Ca₅ZnO₆ (C2/m) / r²SCAN / calculated band gap 4.18 eV
LiSbTeO₆ (P3̄1c) / r²SCAN / shear modulus 34 GPa / tensile modulus 87 GPa
Co2OsGe4Te2 (Pbca) / r²SCAN / formation enthalpy -0.04 eV/atom
BeSiB₂P₄ (I4̄) / r²SCAN / shear modulus 112 GPa / tensile modulus 261 GPa
ZrPtSi (Pnma), (101) surface / r²SCAN / vacuum work function 3.68 eV
SrCa(SO₄)₂ (Pmmn) / HSE / calculated smallest valence-to-conduction band separation at the same k-point 7.80 eV / crystal density 3.20 g cm⁻³ / energy above the convex hull of competing phases 6 meV/atom
RbRa₂₇In₂₄OSe₁₉ (Cm) / r²SCAN / crystal density 6.51 g cm⁻³ / energy above the convex hull of competing phases 25 meV/atom / atomisation energy per atom 3.51 eV/atom / density of states at the Fermi level 0.11 per eV per atom
lead hafnium oxide (PbHfO₃) (R3c) / r²SCAN / mean atomic volume 14.2 Å^3/atom; vs experiment: PbHfO3 (Pbam): volume = 14.12 Å³/atom (diffraction)
LiCu3Ti2O6 (C2/m) / vdW-DF-cx / net magnetic moment μ 0.00 Bohr magnetons per atom
BaSr₅O₆ (C2/m) / r²SCAN / bulk modulus B0 89 GPa
CaNi₃₅Zn₂₂Ge₆ (Cmmm) / r²SCAN / shear modulus 54 GPa / tensile modulus 145 GPa
V₄₈Ga₁₅BC₁₆ (Fmm2) / r²SCAN / mean atomic volume 11.9 Å^3/atom
SrLaSbSe₄ (Pnma) / HSE / calculated smallest valence-to-conduction band separation at the same k-point 1.81 eV / calculated band gap including spin-orbit coupling 1.64 eV
Ca9Si4O16(O2) (P21/c), (100) surface / r²SCAN / surface formation energy 1.41 J m-2
La2Rh (R-3m) / r²SCAN / formation enthalpy -0.60 eV/atom
ZnAl (R-3m), (0001) surface / the study of adsorption in HSE06 (starting from r²SCAN's structures) / HSE06-calculated chlorine adsorption energy ΔE_Cl -0.64 eV
In2AlAs3 (C2221) / r²SCAN+rVV10 / bulk modulus B0 66 GPa
Ti₂OsO₆ (P4₂/mnm) / r²SCAN / bulk modulus B0 250 GPa
CrTi2O5 (P-1) / r²SCAN+U / formation enthalpy -2.97 eV/atom
Cs₂La₂Ti₃O₁₀ (I4/mmm) / r²SCAN+U / calculated band gap 2.57 eV
SrAg2SiS4 (I222) / r²SCAN+rVV10 / bulk modulus B0 56 GPa
BaPt₈HgSi₈ (P1) / r²SCAN / bulk modulus B0 139 GPa
Zr₁₂PdC₈Sb₈(0001) surface (R3̄m), a different cut / r²SCAN / surface formation energy 0.32 J m-2
Nd2GaAlO6 (P21/c), (100) surface / r²SCAN / surface formation energy 1.63 J m-2
Li₂Co₂Ga₃ (I4/mmm) / r²SCAN+rVV10 / calculated band gap 0.00 eV
aluminum orthotantalate (AlTaO₄) (Pbcn) / r²SCAN / formation enthalpy -3.22 eV/atom
CeSc₈Ge₂S₈ (P2/m) / r²SCAN (remark: the magnetic order is undecided) / net magnetic moment μ 0.06 Bohr magnetons per atom
Ca₉YCu₈O₁₆Cl₄ (Cmmm) / r²SCAN+rVV10 / max. atomic moment 0.43 μ_B / volume magnetization μ0M 0.00 T / magnitude of the spin polarization at the Fermi level 0.00 % / energy advantage of parallel spin alignment over the best alternative arrangement -31 meV per magnetic atom
Hf₁₅Pb₆C₁₀ (P3̄m1) / r²SCAN / mean atomic volume 16.8 Å^3/atom
TaW₃B₄ (Pmm2) / RPBE (remark: −1.16 eV and −1.46 eV on other faces) / RPBE adsorption energy of N -0.95 eV
gadolinium zirconate (Gd₂Zr₂O₇) (Cc) / HSE / calculated smallest valence-to-conduction band separation at the same k-point 5.71 eV
Cs₂CuPdCl₅ (P4/mmm) / r²SCAN / formation enthalpy -1.40 eV/atom